Ba2H3I in P-3m1, trigonal was studied in r²SCAN+rVV10, where its G equals 18 GPa and its tensile modulus equals 46 GPa.
L10 GaMn was studied in r2SCAN, where its G equals 67 GPa and its tensile modulus equals 165 GPa.
ZnLiNaTe2 in P2/m, monoclinic was studied in r²SCAN+rVV10, where its G equals 17 GPa and its tensile modulus equals 43 GPa.
NiVGe in Pnma, orthorhombic was studied in r2SCAN, where its G equals 86 GPa and its tensile modulus equals 218 GPa.
Within r2SCAN, SnTi2CaO6 in Pmm2, orthorhombic is found to have a G of 48.5 GPa and a tensile modulus of 120 GPa.
NbZrH4 in P4/mmm, tetragonal was studied in r2SCAN, where its G equals 39 GPa and its tensile modulus equals 107 GPa.
Within r²SCAN+rVV10, alpha-GeTe is found to have a G of 29 GPa and a tensile modulus of 68 GPa. Measurements on GeTe (R3m) find a shear modulus of 20 GPa (resonant ultrasound spectroscopy at room temperature) and a Young's modulus of 50.9 GPa (resonant ultrasound spectroscopy at room temperature).
spinel Fe2CoO4 was studied in r²SCAN+U, where its G equals 71 GPa and its tensile modulus equals 190 GPa.